Formula; Symmetry; Case; Functional; Remark; Result; measured
TiSn3S8; P2/m; -; DFT-LDA; doubtful: it includes the strain energy of another functional's geometry; formation enthalpy -0.7 eV atom⁻¹; -
HfSnPtSe6; -; neutral Hf-on-Sn antisite in a sheet, 36-atom cell; mTASK; -; valence band maximum below the vacuum level 6.0 eV; -
inverse perovskite Sm3InN; -; -; DFT (PBEsol); -; "DOS near EF (about ±0.4 eV) 4.136 states/eV per atom; spin polarization around the Fermi energy 83.50 %; largest local magnetic moment (spin contribution) 5.356 Bohr magnetons"; -
NbSi2C3; Cm; -; DFT (PBEsol); -; DOS near EF (about ±0.4 eV) 0.393 states/eV per atom; -
PtTa2Se6; -; nanosheet; r²SCAN+SOC; -; WF 5.1 eV; -
Hg3ZnSe2Te2; R3m; (11-20) face, 4.4 Å thick layer; r2SCAN meta-GGA; -; computed bandgap 1.7 eV; -
Cu2SiS3; Cmc21; Co dopant on a Si site, 25% Co doping; r²SCAN+rVV10; doubtful: the moment doesn't fit the electron count, so bands are partly filled on this k-mesh; "computed largest energy gap near the Fermi level 0.540 eV; computed electronic gap between occupied and empty levels 0.000 eV"; undoped Cu2SiS3 (Cc): band gap 2.56 eV (powder)
CaYSeS; R3m; (11-20) face, 9.9 Å thick layer; r²SCAN+rVV10; -; WF 2.4 eV; -
Ti2ZnAl3; -; thin (100)-oriented layer, with a thickness of about 8 Å, orientation given in the ordered crystal's own axes; DFT (PBEsol); -; computed bandgap 0.0 eV; -
tin selenide; I4/mmm; S dopant on a Se site, substitution level 1/18; HSE06 hybrid DFT; -; ΔE_sub 0.1 eV; -
Ta3VCo2; Fmm2; -; HSE06 hybrid DFT; -; formation enthalpy 0.0 eV atom⁻¹; -
Ti4Ta2CoNi; P4/mmm; -; MACE-MPA-0 (machine-learned potential); -; mixing energy relative to Ti2TaNi and Ti2TaCo in the P4/mmm structure 3.036 meV per atom; -
LiSr4Fe3O12; Im-3m; neutral Fe vacancy, supercell of 40 atoms; DFT-LDA; -; "DOS near EF (about ±0.4 eV) 0.607 states/eV per atom; spin polarization around the Fermi energy 18.83 %; M_tot per cell 14.6 Bohr magnetons; largest local magnetic moment (spin contribution) 2.349 Bohr magnetons"; -
CoNi2; Immm; -; HSE06 hybrid DFT; -; computed bandgap 0.0 eV; -
Sr4Ga2SiGeN2; Pm; -; AM05; -; computed bandgap 0.0 eV; -
LaAg2Zn; R-3m; (10-10) face, 7.9 Å thick layer; optB88-vdW; doubtful: it includes the strain energy of another functional's geometry; E_surf 0.9 J/m2; -